Within DFT-PBEsol, Fe6CoPt [P4/mmm] is found to have a volume of 11.8 Å³/atom.

In experiments on Nb (Im-3m), the volume is 18.07 Å³/atom (diffraction). Within MACE-MPA-0 (machine-learned potential), bcc Nb is found to have a volume of 18.2 Å³/atom.

When unstrained Pt2Si (I4/mmm) is measured, the volume is 15.49 Å³/atom (diffraction). Pt2Si [I4/mmm] (+1% uniaxial strain along [001]) was studied in DFT (LDA), where its volume equals 15.1 Å³/atom.

Within DFT (LDA), ordered Cd₀.₅Zn₀.₅S [P3m1, #156] (P3m1 order with 38% unlike pairs) is found to have a formation energy of -0.73 eV/atom.

CrCs₂Cl₄ [I4/mmm, #139] (+2% biaxial strain in the (001) plane, other dimensions held) was studied in SevenNet-l3i5 (machine-learned potential), where its energy relative to the unstrained cell equals 2.929 meV/atom and its mean in-plane stress, positive in tension equals 0.695 GPa.

TaSi₃C₄ [P3m1, #156] (+3% uniaxial strain along [11-20], other dimensions held) was studied in DFT-r2SCAN, where its density of states within about 0.4 eV of the Fermi level equals 0.131 states/eV per atom, its energy relative to the unstrained cell equals 13.14 meV/atom and its uniaxial stress, positive in tension equals 12.27 GPa.

Within DFT-PBE, ordered Mg₀.₄Zn₀.₆S₀.₈Se₀.₂ [R3m, #160] (+1.5% biaxial strain in the (0001) plane) is found to have a hole mass (harmonic mean over directions) of 0.419 m_e.

When In0.5Ga1.5O3 (alloy) is measured, the band gap is 4.55 eV (film). ordered In₀.₅Ga₁.₅O₃ [Cm, #8] (+1.5% biaxial strain in the (001) plane, other dimensions held) was studied in HSE06@PBE, where its calculated band gap equals 3.03 eV.

Within DFT-PBE, wolframite-type WFeO₄ (+0.8% uniaxial strain along [001]) is found to have a longest distance from O to its first shell of neighbours of 2.132 Å and a mean transverse strain of -0.232 %.

Experiment gives Si3N4 (P31c) a refractive index of 2.1 (α, single crystal). Experiment gives Si3N4 (amorphous) an electronic permittivity of 3.8. α-Si₃N₄ was studied in DFT-PBEsol, where its lowest optical phonon at the zone centre (negative if imaginary) equals 191.2 cm⁻¹, its mean electronic relative permittivity equals 4.320, its long-wavelength refractive index (mean over directions) equals 2.079 and its birefringence (extraordinary less ordinary index) equals -0.015.

Within DFT-PBE, ordered Mg₀.₅Zn₀.₅O [P3m1, #156] (+3% biaxial strain in the (0001) plane) is found to have a hole mass (harmonic mean over directions) of 1.047 m_e, an energy relative to the unstrained cell of 15.68 meV/atom and a mean in-plane stress, positive in tension of 6.629 GPa.

Within DFT-PBEsol, ordered InP₀.₅As₀.₅ [P-4m2, #115] (at 1 GPa) (remark: without LO-TO splitting) is found to have a highest zone-center phonon of 306 cm-1.

Within DFT-PBEsol, SnCa₂PI₃ [P4/mmm, #123] (remark: doubtful: the k-mesh, or the interpolation on it, may be too coarse) is found to have a density of states within about 0.2 eV of the Fermi level of 0.065 states/eV per atom.

As measured, Fe (Im-3m) has a longitudinal speed of sound of 5957 m/s (293 K). As measured, Fe (bcc, Im-3m) has a transverse speed of sound of 3.236 km/s (polycrystal). As measured, Fe (α, Im-3m) has a Debye temperature of 460 K (calorimetric, specific heat). As measured, Fe (α, bcc, Im-3m) has a Poisson's ratio of 0.28. Within DFT-r2SCAN, Fe [Fm-3m, #225] (remark: doubtful) is found to have an elastic constant C44 of 267.4 GPa, a Poisson's ratio (Hill average) of 0.256, a longitudinal speed of sound in a polycrystal of 7.756 km/s, a transverse speed of sound in a polycrystal of 4.442 km/s and an elastic Debye temperature of 683.6 K.

Within DFT-PBEsol, PbEuSeTe [R3m, #160] (+0.75% biaxial strain in the (0001) plane) is found to have a volume of 30.9 Å³/atom.

Within DFT-r2SCAN, Si₄C₃Ge [Cm, #8] (remark: doubtful: it includes the strain energy of another functional's geometry) is found to have a formation energy of 0.62 eV/atom.

Within DFT-PBE, NiAs-type NiTe (-1.5% biaxial strain in the (0001) plane) is found to have a density of states within about 0.2 eV of the Fermi level of 0.591 states/eV per atom and a mean Fermi velocity of 4.957 10⁵ m/s.

Ge₂SiC [Pmm2, #25] was studied in WC, where its lowest optical phonon at the zone centre (negative if imaginary) equals 129.0 cm⁻¹.

TaLiO₃ [C2/c, #15] (-2% biaxial strain in the (100) plane) was studied in MACE-MPA-0 (machine-learned potential), where its energy relative to the unstrained cell equals 4.053 meV/atom and its mean in-plane stress, positive in tension equals -2.700 GPa.

MgS [P6₃mc, #186] was studied in DFT (LDA), where its electron effective mass equals 0.25 m_e.

As measured, unstrained Ge (4-layer polytype, P63/mmc) has a highest zone-centre phonon of 299 cm⁻¹ (powder, Raman). hexagonal-diamond Ge (+0.75% biaxial strain in the (0001) plane) was studied in DFT-PBEsol (remark: without LO-TO splitting), where its highest zone-center phonon equals 286 cm-1.

Within rev-vdW-DF2, MoNbS₂Se₂ [P3m1, #156] is found to have a volume of 19.8 Å³/atom.

Measurements on SiO2 (P3121) at ambient pressure find a volume of 12.56 Å³/atom (diffraction). Within non-SCC DFTB (tight binding), SiO₂ [C2, #5] (at 5 GPa) is found to have a volume of 14.6 Å³/atom.

In experiments on unstrained SiC (8-layer polytype, P63mc), the volume is 10.34 Å³/atom (diffraction). Within GFN1-xTB (tight binding), 8H-SiC (+3% biaxial strain in the (0001) plane) is found to have a volume of 11.8 Å³/atom.

Within DFT-PBEsol, Zn₂MgO₃ [C2/m, #12] (+1.6% uniaxial strain along [100]) is found to have a hole mass (harmonic mean over directions) of 1.225 m_e, an energy relative to the unstrained cell of 1.582 meV/atom and a uniaxial stress, positive in tension of 3.422 GPa.

Within PBE0@PBE, ordered WSe₁.₇₅S₀.₂₅ [Cm, #8] (-2% biaxial strain in the (001) plane) is found to have a calculated smallest direct gap of 2.283 eV.

As measured, Fe3Al (Fm-3m) at ambient pressure has a saturation moment per atom of 1.3 μB. Within DFT-PBEsol, Fe3Al [Fm-3m] (at 5 GPa) is found to have a magnetic moment of 1.42 μB/atom.

ordered ThPSe₀.₅S₀.₅ [P2₁/m, #11] (at 4 GPa) was studied in DFT (LDA), where its density of states within about 0.4 eV of the Fermi level equals 0.281 states/eV per atom.

Experimentally, unstrained ZrBaO3 (cubic perovskite, Pm-3m) has a smallest direct gap of 5.3 eV (Γ-Γ). cubic ZrBaO₃ [Pm-3m, #221] (+2.4% biaxial strain in the (110) plane) was studied in HSE06@PBE, where its calculated smallest direct gap equals 4.947 eV.

ZnSiO₃ [Cm, #8] was studied in DFT-r2SCAN (remark: doubtful), where its hole mass (harmonic mean over directions) equals 1.435 m_e.

wurtzite ZnSe [P63mc] (-1% biaxial strain in the (0001) plane) was studied in PET-MAD-S 1.6 (machine-learned potential), where its energy relative to the unstrained cell equals 1.785 meV/atom and its mean in-plane stress, positive in tension equals -1.278 GPa.

AlIn₂As₂Sb [P3m1, #156] (at 2 GPa) was studied in DFT-PBEsol (remark: without LO-TO splitting), where its highest zone-center phonon equals 352 cm-1.